Computed values

crystal, symmetry, case, experimental value, theory, remark, result
Pt2GeSi, "Pmn2_1, No. 31", -, -, PW91, doubtful: it includes the strain energy of another functional's geometry, formation energy -0.54 eV/atom
BaCo9P5, P63/mmc, -, -, PBE, -, lattice constant a 6.692 Å; lattice constant c 9.993 Å
InGaSSe, -, "sheet, -0.5% biaxial strain in its plane", -, LDA, -, computed smallest direct gap 1.351 eV
AlGa2PAs2, "P3m1, No. 156", -, -, PBEsol, -, elastic constant C13 36.82 GPa; elastic constant C33 151.1 GPa; elastic constant C44 39.11 GPa
RbCsCl2, "P-3m1, No. 164", ε_biax = +2% in the (0001) plane, -, PBEsol, -, "energy relative to the unstrained cell 2.064 meV/atom; mean in-plane stress, positive in tension 0.489 GPa"
rock-salt ZrN, Fm-3m, -, "shear modulus = 160 GPa, Young's modulus = 510 GPa (fcc), C11 = 471 GPa (295 K, neutron scattering), C12 = 88 GPa (295 K, neutron scattering)", LDA, -, density of states within about 0.2 eV of the Fermi level 0.319 states/eV per atom; mean Fermi velocity 10.53 10⁵ m/s; shear modulus (Hill average) 170.4 GPa; Young's modulus (Hill average) 426.1 GPa; elastic constant C11 625.5 GPa; elastic constant C12 114.0 GPa
ω-Ta, "P6/mmm, No. 191", -, -, rSCAN, -, density of states within about 0.2 eV of the Fermi level 0.970 states/eV per atom; mean Fermi velocity 4.906 10⁵ m/s
MnS, "Cmc2_1, No. 36", -1.5% strain applied along the [100] axis, -, LDA, -, net magnetic moment 0.00 μB/atom
InGaN2, "R-3m, No. 166", ε_biax = -2.4% in the (0001) plane, -, PET-MAD-S 1.6 (machine-learned potential), -, volume 10.6 Å³/atom
Ti2PbSrO6, "Pmm2, No. 25", +3.6% strain applied along the [010] axis, -, PBE, -, computed smallest direct gap 2.315 eV
Ni3Co3Mg2C2, "P-4m2, No. 115", -, -, PBEsol, -, volume 10.6 Å³/atom
ZrHfSi2O8, "Pmm2, No. 25", -, -, PBEsol, -, formation energy -2.75 eV/atom
Mg2HgS3, "P6_3mc, No. 186", -, -, RPBE, -, computed band gap 1.39 eV
Al3AuCo, "P3m1, No. 156", -, -, MACE-MPA-0 (machine-learned potential), -, formation energy -0.45 eV/atom
Mn5Si3, "P6_3/mcm, No. 193", at the lattice parameters of Nb5Si3, -, PBEsol, -, computed band gap 0.00 eV
Ga6P5As, "P3m1, No. 156", shear strain of +4.5% between the [0001] and [1-100] directions, -, GFN1-xTB (tight binding), -, energy relative to the unstrained cell 4.411 meV/atom; shear stress 1.383 GPa
AlCu2Ru, "Fm-3m, No. 225", -, -, PET-OMat-S (machine-learned potential), without LO-TO splitting, highest zone-center phonon frequency 266 cm-1
Ga4AlPAs4, Cm, -, -, HSE06@PBE, -, computed band gap 1.81 eV
NbLaO4, "P-4m2, No. 115", at the lattice parameters of YNbO4, -, PBE, -, mean electron effective mass 0.78 m_e
Ta3As5, "Pmmm, No. 47", under an applied pressure of 4 GPa, -, r²SCAN, -, longest distance from Ta to its first shell of neighbours 2.833 Å; change in volume -2.520 %
Zn2Sn2Se3Te, "Pmmm, No. 47", -, -, PET-OMat-S (machine-learned potential), without LO-TO splitting, highest zone-center phonon frequency 135 cm-1
Pt2Hf2Se3S5, -, "two-dimensional crystal, strained +0.75% along both in-plane axes", -, PET-MAD-S 1.6+D3(BJ) (machine-learned potential), -, "energy relative to the unstrained cell 0.767 meV/atom; mean in-plane stress, positive in tension 0.443 N/m"
A-site-ordered perovskite Ru4Cu3CaO12, -, -, volume = 10.25 Å³/atom (diffraction), PBE, -, volume 10.4 Å³/atom
BiSbN2Cl2, Cmmm, -, -, RPBE, -, formation energy 0.39 eV/atom